DFT results

[DFT (r2SCAN)] YRu2PtSi2 in Imma: ΔHf = -0.92 eV per atom
[DFT (r2SCAN)] Rb2LiLuSb2 in #115: atomic volume = 35.4 A^3/atom
[a learned potential, which relaxed it where DFT didn't] Rb2Pb2S3 in #199: MLIP-relaxed volume = 34.86 A^3/atom, formation energy after relaxation with a machine-learned potential only = -0.820 eV per atom, MLIP hull distance at the MLIP-optimized geometry = 40 meV atom⁻¹
[r2SCAN+U] cesium trichlorochromate(II) in #140: theoretical density = 3.60 g/cm3, energy relative to competing phases = 16 meV atom⁻¹
[r2SCAN+U] Ag2TiF8 in #2: ΔHf = -2.33 eV per atom
[hybrid DFT (HSE06)] KNa5O3 in #44: ΔHf = -1.12 eV per atom
[r2SCAN+rVV10] La2GeI2 in #164: magnetization M = 0.00 μB/atom
[hybrid DFT (HSE06)] triberyllium dinitride in #206: calculated energy band gap = 4.57 eV; vs expt.: Be3N2 (Ia-3): band gap = 3.8 eV (film, ellipsometry)
[r2SCAN+U] Sr2CoCrO5 in #46: theoretical density = 5.13 g/cm3
[DFT (PBE)] HoMo2Ru4Ge2 in #123: theoretical density = 10.19 g/cm3, energy relative to competing phases = 55 meV atom⁻¹, N(EF) = 0.71 per eV per atom
[DD-r2SCANH with spin-orbit coupling] demicheleite-(I) (BiSI) in Pnma: lowest direct band-to-band transition energy minus band gap in DD-r2SCANH = 0.04 eV
[DFT (r2SCAN)] Sr2Mn2BiAs3 in #59: magnetization M = 0.00 μB/atom